We ran DFT-PBE on wurtzite GaN in #186 (6 GPa) (remark: without LO-TO splitting) and found that its highest-frequency Γ mode without LO–TO splitting is 682 1/cm. Experimentally, GaN (P63mc) at ambient pressure has a highest zone-centre phonon of 692 cm⁻¹ (300 K, inelastic x-ray scattering).
When Sc3AlO6 in R3 is calculated with SevenNet-0 (machine-learned potential) (remark: without LO-TO splitting), the highest-frequency Γ mode without LO–TO splitting is 643 1/cm.
We ran SevenNet-l3i5 (machine-learned potential) on MoSiC2 in #115 (remark: doubtful: it relaxed to a cell whose proportions differ from the given one's by over 8%; without LO-TO splitting) and found that its highest-frequency Γ mode without LO–TO splitting is 833 1/cm.
When a 2D slab of NiF2 is calculated with DFT (LDA) (remark: doubtful; without LO-TO splitting), the highest-frequency Γ mode without LO–TO splitting is 449 1/cm.